{"formula": "tetragonal KMg2AlS4", "sg": "I-42m", "xc": "r2SCAN", "volume [Å³/atom]": 23.1}
{"formula": "CsWSbO6", "sg": "Ima2", "xc": "r2SCAN", "volume [Å³/atom]": 15.3}
{"formula": "rhombohedral Tc3S2Br5", "sg": "R3", "xc": "r2SCAN+rVV10", "volume [Å³/atom]": 28.6}
{"formula": "orthorhombic PBrCl8", "sg": "Imm2", "xc": "r2SCAN+D4", "volume [Å³/atom]": 32.7}
{"formula": "orthorhombic RbRa2Ta3O10", "sg": "Amm2", "xc": "r2SCANh", "volume [Å³/atom]": 14.9}
{"formula": "triclinic Li4BeO3", "sg": "P-1", "xc": "PBE", "volume [Å³/atom]": 8.2}
{"formula": "rhombohedral rubidium hexafluororuthenate(V)", "sg": "R-3", "xc": "r2SCAN", "volume [Å³/atom]": 15.7}
{"formula": "hexagonal LiFe6P4", "sg": "P-6m2", "xc": "r2SCAN", "volume [Å³/atom]": 11.9}
{"formula": "tetragonal Rh2Pd3In6", "sg": "P4/mmm", "xc": "PBE", "volume [Å³/atom]": 18.9}
{"formula": "rhombohedral Cs3Au3Sb2", "sg": "R-3m", "xc": "HSE06", "volume [Å³/atom]": 38.6}
{"formula": "monoclinic ZnNiF5", "sg": "C2/c", "xc": "r2SCAN+U", "volume [Å³/atom]": 11.6}
{"formula": "tetragonal AuVO4", "sg": "P42/m", "xc": "PBE", "volume [Å³/atom]": 18.8}
{"formula": "Li5OI3", "sg": "P4/m", "xc": "PBE", "volume [Å³/atom]": 20.9}
{"formula": "tetragonal MnRhSb", "sg": "P4/nmm", "xc": "r2SCAN", "volume [Å³/atom]": 18.4, "lab value": "MnRhSb (F-43m): volume = 19.34 Å³/atom (diffraction)"}
{"formula": "rhombohedral TaNbS4", "sg": "R3m", "xc": "r2SCAN+rVV10", "volume [Å³/atom]": 19.7}
{"formula": "orthorhombic K3LaSb2", "sg": "Ibam", "xc": "r2SCAN+rVV10", "volume [Å³/atom]": 44.0}
{"formula": "KNiO2", "sg": "Pna21", "xc": "r2SCAN+U", "volume [Å³/atom]": 15.1}
{"formula": "rhombohedral silver nickelate", "sg": "R-3m", "xc": "r2SCAN+U", "volume [Å³/atom]": 11.5}
{"formula": "LiTl2FeCl6", "sg": "P21/c", "xc": "r2SCAN+U+rVV10", "volume [Å³/atom]": 23.4}
{"formula": "orthorhombic bismuth tellurobromide", "sg": "Pnma", "xc": "r2SCAN+D4", "volume [Å³/atom]": 34.2}
{"formula": "Ca2LaPb", "sg": "P4/mmm", "xc": "r2SCAN", "volume [Å³/atom]": 33.3}
{"formula": "Sr2MnGaO5", "sg": "Cmc21", "xc": "r2SCAN", "volume [Å³/atom]": 13.6, "lab value": "Sr2MnGaO5 (Ima2): volume = 13.39 Å³/atom (diffraction)"}
{"formula": "ScNiC", "sg": "P42/mmc", "xc": "r2SCAN", "volume [Å³/atom]": 13.0}
{"formula": "Ba2CuV2O8", "sg": "C2/m", "xc": "r2SCAN+U", "volume [Å³/atom]": 17.2}